- K2CdSnBr6 (R3): DFT (r2SCAN) (remark: without LO-TO splitting) highest-frequency Γ mode without LO–TO splitting 159 cm⁻¹
- L12 MnPt3 (Pm-3m): DFT (r2SCAN) (remark: without LO-TO splitting) highest-frequency Γ mode without LO–TO splitting 208 cm⁻¹
- ordered In<sub>0.6</sub>Ga<sub>0.4</sub>P<sub>0.6</sub>Sb<sub>0.4</sub> (R3m, rhombohedral): DFT (r2SCAN) (remark: without LO-TO splitting) highest-frequency Γ mode without LO–TO splitting 354 cm⁻¹
- Mg3Zn2Se5 (R-3m): DFT (PBEsol) (remark: without LO-TO splitting) highest-frequency Γ mode without LO–TO splitting 323 cm⁻¹
- Mo<sub>2</sub>Si<sub>3</sub>C<sub>5</sub> (R3m, rhombohedral), +2% biaxial (0001) strain at constant perpendicular cell length: DFT (r2SCAN) (remark: without LO-TO splitting) highest-frequency Γ mode without LO–TO splitting 818 cm⁻¹
- NaH (R3m): DFT (PBEsol) (remark: without LO-TO splitting) highest-frequency Γ mode without LO–TO splitting 917 cm⁻¹; vs expt.: NaH (Fm-3m): highest zone-centre phonon = 500.3 cm⁻¹ (powder, zone-centre TO phonon)
- ordered In<sub>0.6</sub>Al<sub>0.4</sub>As<sub>0.2</sub>Sb<sub>0.8</sub> (R3m, rhombohedral), pressure: 4.5 GPa: BEEF-vdW (remark: without LO-TO splitting) highest-frequency Γ mode without LO–TO splitting 363 cm⁻¹
- Cu<sub>2</sub>HgSiSTe<sub>2</sub>Se (Cm, monoclinic), shear strain of +2.4% between the [001] and [010] directions: DFT (PBEsol) (remark: without LO-TO splitting) highest-frequency Γ mode without LO–TO splitting 440 cm⁻¹